Calculated properties

Compound	Symmetry	System	Method	Remark	Result	expt.
Mg6S4SeTe	P3m1	-	DFT (PBEsol)	-	E_f -1.3 eV atom⁻¹	-
GeCSi6	Pm	-4.5% biaxial strain in the (001) plane, other dimensions held	DFT (r2SCAN)	-	mean density of states in a window of roughly ±0.2 eV centred on E_F 0.130 states/eV per atom	-
Nb2WMo3	Cmm2	-2% biaxial strain in the (001) plane	SevenNet-l3i5 (machine-learned potential)	-	volume 16 Å^3/atom	-
Ta4C3N	Pm-3m, cubic	-	DFT (r2SCAN)	-	modulus of rigidity (Hill average) 217.8 GPa; Young's modulus (Voigt–Reuss–Hill average) 539.5 GPa; elastic constant C11 782.8 GPa; elastic constant C12 124.4 GPa; elastic constant C44 164.2 GPa; VRH Poisson's ratio 0.238	-
InScN2	P3m1	-	DFT (PBE)	doubtful	harmonic mean of the directional hole effective masses 0.583 mₑ	-
Hf2GeSi3	C2, monoclinic	on the lattice of Ti2GeSi3	DFT (PBEsol)	-	mean density of states in a window of roughly ±0.2 eV centred on E_F 0.275 states/eV per atom	-
WO3	Pm-3m, cubic	-0.8% biaxial strain in the (110) plane	WC	without LO-TO splitting	highest Γ-point phonon frequency 624 1/cm	-
HfNiGe2	Pmc2_1, orthorhombic	-	RPBE	-	calculated E_gap 0.0 eV	-
D022 NbPd3	I4/mmm	+2.4% biaxial strain in the (100) plane	SCAN	-	mean density of states in a window of roughly ±0.2 eV centred on E_F 0.447 states/eV per atom; avg. Fermi velocity v_F 4.761 10⁵ m/s	-
PbO	-	sheet, on the lattice of SnO	DFT (LDA)	doubtful: it relaxed to a cell whose proportions differ from the given one's by over 8%	harmonic mean of the directional hole effective masses 0.644 mₑ	-
LaYO3	P3m1, trigonal	-	PW91	without LO-TO splitting	highest Γ-point phonon frequency 489 1/cm	-
BaSrHfPbO6	Pmm2, orthorhombic	-	DFT (r2SCAN)	doubtful	E_f -2.7 eV atom⁻¹	-
FePdNi6	P4/mmm, tetragonal	+4.5% biaxial strain in the (001) plane, other dimensions held	EAM (force field)	-	energy relative to the unstrained structure 41.28 meV atom⁻¹; mean in-plane stress σ_∥ (positive = tensile) 11.10 GPa	-
GaYN2	Cm	-	DFT (PBE)	-	harmonic mean of the directional hole effective masses 1.819 mₑ	-
CuO	P63mc	-	DFT (LDA)	-	volume 11 Å^3/atom	CuO (C2/c): volume 10.13 Å³/atom (diffraction)
MgLuIn3Tl3	P-4m2, tetragonal	-0.5% biaxial strain in the (001) plane	DFT (PBE)	-	volume 27 Å^3/atom	-
6H-SiC	P63mc	-	r²SCAN+D3(BJ)	doubtful: the k-points may have missed a band edge, or a crossing of bands	effective mass of electrons 0.59 mₑ	electron mass 0.69 m_e (6H)
Hg4Te3Se	P-43m	-	Stillinger-Weber (force field)	-	volume 32 Å^3/atom	-
cubic perovskite LiNbO3	-	-	DFT (LDA)	-	lowest optical phonon frequency at Γ (imaginary shown as negative) -234.6 1/cm	-
β-tin Si	-	-	PET-MAD-S 1.6 (machine-learned potential)	-	volume 15 Å^3/atom	Si (Fd-3m): volume 20.02 Å³/atom (diffraction)
CeFeSi	P4/nmm, tetragonal	-	r²SCAN+rVV10	-	largest atomic spin magnetic moment 0.523 μB	-
TiMoNi2Si2	Pmc21	-	DFT (PBEsol)	-	mass density 6.990 g/cm3; mean distance to the closest neighbouring atom 2.358 angstrom; cell length a 3.587 angstrom; length of lattice vector b 6.956 angstrom; unit-cell edge length c 6.043 angstrom; average of the 4 shortest interatomic distances from the Ni site 2.285 angstrom	-
Co2HfSi2	I4/mmm, tetragonal	+2.4% biaxial strain in the (001) plane	DFT (PBEsol)	-	cell length a 3.778 angstrom; unit-cell edge length c 9.328 angstrom; mass density 8.795 g/cm3; mean distance to the closest neighbouring atom 2.363 angstrom; shortest Hf nearest-neighbour distance 2.909 angstrom; longest Hf–X distance (X = first-shell neighbor) 3.001 angstrom	-
WRe2	Fmmm, orthorhombic	-	DFT (LDA)	doubtful: it includes the strain energy of another functional's geometry	E_f 0.2 eV atom⁻¹	-